HfTiZn2Al4 (P4/mmm) | r²SCAN | ρ_ph(300 K) along the best-conducting direction (r2SCAN): 6.13 uOhm cm | ratio of the largest to the smallest principal resistivity calculated with r2SCAN: 1.27 | r2SCAN electron-phonon resistivity at 77 K in the Ziman approximation: 0.73 uOhm cm | r2SCAN phonon-limited TCR at 300 K: 0.395 % per K | Drude momentum relaxation time at T = 300 K calculated with r²SCAN: 24.9 fs | Drude plasma frequency calculated with r2SCAN: 5.24 eV
As2PdRb2 (Cmcm, #63) | r2SCAN+rVV10 | total magnetic moment per atom: 0.0 μB/atom
LiAl2Se3I (Cm) | r2SCAN+rVV10 | D_calc: 3.84 g/cm³ | formation energy with respect to competing phases: 17 meV atom⁻¹ | atomisation energy per atom: 3.75 eV atom⁻¹
HgSSrTe (Cmc21, #36) | r2SCAN with independent particles and vdW-DF-cx's gap | IPA optical dielectric constant: 9.93 | difference in optical absorption threshold between polarizations: 0.87 eV
C2GeMoTi2 (P63/mmc, #194) | GGA-PBEsol | logarithmically averaged phonon energy ħω_log: 22.9 meV | London magnetic penetration depth of the defect-free crystal: 47 nm | coherence length ξ of the defect-free superconductor: 111 nm | relative width of the superconducting gap distribution on the Fermi surface: 64 % | λ⟨ω²⟩: 853 meV²
MgOs2Si2 (I4/mmm, #139) | r²SCAN | ΔH_f: -0.3 eV atom⁻¹
BrClI (P21/c, #14) | rev-vdW-DF2 | cell volume per atom: 32 A^3/atom
H4Li4PdPt3 (P4/mmm, #123) | vdW-DF-cx | D_calc: 10.32 g/cm³ | formation energy with respect to competing phases: 28 meV atom⁻¹
SbTeI (R3m) | r2SCAN+rVV10 | ΔH_f: -0.3 eV atom⁻¹ [experimental value: SbTeI (C2/m): formation enthalpy -55.9 kJ/mol (at 298 K, by electromotive force measurements)]
löllingite (iron diarsenide) | r²SCAN | ΔH_f: -0.1 eV atom⁻¹ [experimental value: formation enthalpy -44 kJ/mol (orthorhombic)]
CoSi2Y (Cmcm, #63) | r²SCAN | cell volume per atom: 16 A^3/atom
Hg2WTe2O8 (C2/c) | HSE | ε_s: 12
Li2MgSb (Fm-3m, #225) | r²SCAN | D_calc: 3.44 g/cm³ | atomisation energy per atom: 2.27 eV atom⁻¹ | electronic DOS g(E_F): 0.271 per eV per atom
AsCsKP2 (Fmmm, #69) | r2SCAN+rVV10 | ΔH_f: -0.6 eV atom⁻¹
Br6Cl2Li6Mg (Cm, #8) | HSE | calculated band gap: 5.4 eV
Ho4O9Ra3 (R32, #155) | HSE (remark: 4f levels left out) | calculated band gap: 4.4 eV